Compound	Symmetry	Case	experiment	Theory	Remark	Result
intermetallic V3Re2Al	No. 123	-	-	PET-OMat-S (machine-learned potential)	-	E_form -0.28 eV per atom
CdBeGeO4	No. 82	-	-	DFT (PBEsol)	-	effective mass of electrons 0.31 m_0
BeZn3Se4 (beryllium zinc selenide)	No. 215	+1.5% uniaxial deformation along [001]	-	DFT (PBEsol)	-	V/N 21.0 A^3/atom
KInS2 (potassium indium sulfide)	No. 33	biaxial ε∥ = -1%, (100) plane	-	DFT (PBEsol)	-	energy relative to the unstrained structure 1.204 meV/atom; average in-plane stress (tensile positive) -0.668 GPa
AgSn	Cmmm	-	-	DFT (PBEsol)	-	E_form 0.08 eV per atom
Hg3MgS2Se2	No. 166	-	-	rVV10	-	average DOS within approximately ±0.2 eV of the Fermi level 0.425 states/eV per atom
Li2MoSe4 (lithium molybdenum selenide)	No. 227	-	-	evGW0@r2SCAN	-	theoretical minimum direct band gap 1.398 eV
Mn7Fe2O6 (manganese iron oxide)	No. 12	at the lattice parameters of Mn7Ga2O6	-	DFT (r2SCAN)	-	magnetic moment per atom 2.17 μB per atom
Heusler-type trimanganese silicide	-	-	volume = 11.71 Å³/atom (diffraction)	MACE-MPA-0 (machine-learned potential)	-	V/N 10.9 A^3/atom
CrCo2PdN (chromium cobalt palladium nitride)	No. 123	-	-	PBEsol+SOC	-	magnetic moment per atom 0.85 μB per atom
intermetallic RuCo3Ag	No. 160	-	-	DFT (r2SCAN)	doubtful: it includes the strain energy of another functional's geometry	E_form 0.28 eV per atom
intermetallic LaAu2Hg2	No. 139	-	-	PBEsol+D3(BJ)	doubtful: it includes the strain energy of another functional's geometry	E_form -0.44 eV per atom
C6H12N3OP	R3m	at 8 GPa	-	HSE06+D3	-	theoretical minimum direct band gap 5.644 eV; mh* (harmonic average over directions) 1.780 m_0
YFeGe (yttrium iron germanide)	No. 129	-	-	DFT-LDA	-	average DOS within approximately ±0.2 eV of the Fermi level 1.036 states/eV per atom
Sr2Cu2GaGe3 (strontium copper gallium germanide)	No. 38	-	-	DFT (PBEsol)	-	average DOS within approximately ±0.2 eV of the Fermi level 0.401 states/eV per atom; Voigt–Reuss–Hill shear modulus 39.38 GPa; isotropic Young's modulus in the Voigt–Reuss–Hill (VRH) scheme 98.93 GPa; isotropic Poisson ratio (VRH) 0.256; aggregate compressional wave velocity VP 4.451 km s⁻¹; polycrystalline shear wave velocity 2.549 km s⁻¹
Ba3MgTa2S9 (barium magnesium tantalum sulfide)	No. 164	-	-	DFT (r2SCAN)	-	effective mass of electrons 0.29 m_0